Q: What does DFT (PBEsol) give for SiPb (#221)?
A: The formation enthalpy is 0.5 eV atom⁻¹.

Task: estimate the MACE-MPA-0 (machine-learned potential) result for Hf3Ru3BiAs2 (P3).
Answer: arithmetic mean of the Voigt and Reuss shear moduli 60.12 GPa, Hill-averaged Young's modulus 161.7 GPa, elastic constant C11 263.0 GPa, elastic constant C12 136.5 GPa, elastic constant C13 137.9 GPa and elastic constant C33 216.1 GPa

Task: estimate the DFT (PBE) result for tin lead telluride (SnPbTe2) (#166) (remark: without LO-TO splitting).
Answer: maximum zone-center phonon frequency (no LO-TO splitting) 105 cm^-1
Experimentally, Pb0.5Sn0.5Te (alloy, cubic rocksalt, Fm-3m) has a highest zone-centre phonon of 29.04 cm⁻¹ (5 K, inelastic neutron scattering).

Q: What does DFT-LDA give for a two-dimensional crystal of zirconium platinum sulfide (ZrPtS4)?
A: The VBM depth below vacuum is 6.1 eV.

Q: What does DFT (PBEsol) give for PbSi2N4 (#74) (remark: without LO-TO splitting)?
A: The maximum zone-center phonon frequency (no LO-TO splitting) is 804 cm^-1.

Task: estimate the HSE06 hybrid DFT result for lithium magnesium manganese oxide (Li2MgMn3O8) (#166).
Answer: maximum site-projected spin moment 2.692 Bohr magnetons
In the lab, Li2MgMn3O8 (cation-ordered cubic spinel, P4332) shows an ordered moment of 3 μB (powder, for Mn, 1.8 K, SQUID magnetisation isotherm up to 7 T).

Q: What does DFT (PBE) give for ordered Zr0.5Ti0.5MoSi2 (#25) (-1% uniaxial strain along [001])?
A: The DOS near EF (about ±0.2 eV) is 0.549 states/eV per atom, the strain energy is 0.745 meV per atom and the uniaxial stress (+ tensile, − compressive) is -1.308 GPa.

Q: What does DFT (PBEsol) give for lead cadmium selenide (PbCdSe2) (#166)?
A: The lowest q = 0 optical phonon frequency ν_opt (minus sign if imaginary) is 62.35 cm^-1.

Task: estimate the vdW-DF-C09 result for ordered Ta0.5Nb0.5N (#156).
Answer: DOS near EF (about ±0.2 eV) 0.247 states/eV per atom and average vF 3.220 10⁵ m/s

Q: What does DFT (PBEsol) give for molybdenum tungsten oxide (MoWO5) (#107)?
A: The cell volume per atom is 18 Å³ per atom.

Q: What does PBE+U give for sodium lithium manganese oxide (Na3LiMnO3) (#9)?
A: The magnetization M is 0.0 μ_B/atom.

Q: What does DFT (PBEsol) give for rock-salt ScAs (Fm-3m) (remark: without LO-TO splitting)?
A: The maximum zone-center phonon frequency (no LO-TO splitting) is 247 cm^-1.

Q: What does DFT-LDA give for platinum palladium nickel germanide (PtPdNi2Ge4) (#6) (+3% shear strain between [100] and [010])?
A: The average nearest-neighbor distance is 2.363 Å, the minimum first-shell coordination distance d_min of Ge is 2.304 Å and the distance from germanium to the furthest atom in its first coordination sphere is 2.799 Å.

Task: estimate the PET-OMAD-S (machine-learned potential) result for Nb2WMo2 intermetallic (#166) (-3% biaxial strain in the (0001) plane, other dimensions held).
Answer: strain energy 47.31 meV per atom and mean in-plane stress σ∥ (positive = tensile) -16.73 GPa

Task: estimate the MACE-MPA-0 (machine-learned potential) result for rock salt sodium fluoride (#225) (remark: without LO-TO splitting).
Answer: maximum zone-center phonon frequency (no LO-TO splitting) 204 cm^-1
In experiments on it, the highest zone-centre phonon is 250.5 cm⁻¹.

Task: estimate the SevenNet-0 (machine-learned potential) result for BaCdSn2 intermetallic (#38) (remark: doubtful: it relaxed to a cell whose proportions differ from the given one's by over 8%).
Answer: formation enthalpy -0.4 eV atom⁻¹

Q: What does DFT (PBEsol) give for YSc2AlN4 (Fmmm)?
A: The D_calc is 4.753 g/cm³, the average nearest-neighbor distance is 2.208 Å, the lattice parameter a is 6.371 Å, the lattice constant b is 9.047 Å and the lattice parameter c is 12.70 Å.

Task: estimate the BLYP result for VNbO4 (Cmmm) (-4.5% uniaxial strain along [100]).
Answer: DOS near EF (about ±0.2 eV) 0.655 states/eV per atom, spin polarisation in the vicinity of the Fermi level 85.50 % and maximum site-projected spin moment 1.571 Bohr magnetons

Task: estimate the HSE06@PBE result for a two-dimensional crystal of MoW2S3Se3 (+3.6% uniaxial strain in its plane, at right angles to a shortest lattice vector).
Answer: theoretical smallest direct gap 1.958 eV

Task: estimate the DFT (PBEsol) result for BAlN2 (#8).
Answer: shortest interatomic distance involving Al 1.803 Å

Task: estimate the DFT (PBE) result for titanium rhenium boride (TiReB) (#69).
Answer: DOS near EF (about ±0.2 eV) 0.422 states/eV per atom

Q: What does DFT (PBEsol) give for hafnium silicate (#4)?
A: The formation enthalpy is -3.1 eV atom⁻¹.
As measured, HfSiO4 (I41/amd) has a formation enthalpy of -2050 kJ/mol (powder, 298 K, drop solution calorimetry).

Q: What does DFT (PBE) give for cobalt monosilicide (#216)?
A: The cell volume per atom is 17 Å³ per atom.

Task: estimate the PET-OMAD-S (machine-learned potential) result for Pt2NCl (#115).
Answer: arithmetic mean of the Voigt and Reuss shear moduli 21.83 GPa, Hill-averaged Young's modulus 62.25 GPa, elastic constant C11 194.6 GPa, elastic constant C12 74.85 GPa, elastic constant C13 123.6 GPa and elastic constant C33 271.1 GPa